Simulation summary

crystal & space group & case & method & calculated E$_g$ [eV] & experiment \\
\hline
RuGe & R$\bar{3}$m, rhombohedral & keeping the PtGe lattice & AM05 & 0.0 & unstrained RuGe (B20 cubic, P213): band gap = 0.15 eV (ceramic, electrical resistivity) \\
Mg6ZnO7 & I4/mmm & - & hybrid DFT (HSE06) & 4.7 & - \\
ScPtNiSn & F$\bar{4}$3m, cubic & - & DFT (r2SCAN) & 0.0 & - \\
AlB2N3 & I-4m2 & at 4.5 GPa & hybrid DFT (HSE06) & 4.6 & - \\
In$_4$GaSb$_3$Te$_3$ & Pmm2, orthorhombic & - & DFT (r2SCAN) & 0.2 & - \\
CdHgZn$_2$S$_4$ & R3m, rhombohedral & -4.5% strain applied along the [11$\bar{2}$0] axis & mTASK & 1.9 & - \\
Cu3TaS3Te & R3m & - & SCAN & 1.8 & - \\
TiRuAl2 & F-43m & -1.2% biaxial strain in the (001) plane & hybrid DFT (HSE06) & 0.9 & - \\
Ag3In & Pmm2 & - & SCAN & 0.0 & - \\
Pt$_8$AgAu & P2/m, monoclinic & - & hybrid DFT (HSE06) & 0.0 & - \\
MoW$_2$B$_6$ & R$\bar{3}$m, rhombohedral & - & hybrid DFT (HSE06) & 0.0 & - \\
Cu$_6$SiO$_8$ & F$\bar{4}$3m, cubic & - & DFT (r2SCAN) & 0.2 & - \\
HfRu2Sb2 & I4/mmm & - & MS-PBEl & 0.0 & - \\
alpha-SnSe & Pnma & - & TASK & 1.4 & band gap = 0.9 eV (orthorhombic GeS type) \\
PdTeSe & P2$_1$/c, monoclinic & -0.8% strain applied along the [010] axis & DFT (LDA) & 0.0 & - \\
W$_4$Se$_3$STe$_4$ & Cm, monoclinic & - & HSE06+D3(BJ) & 1.2 & - \\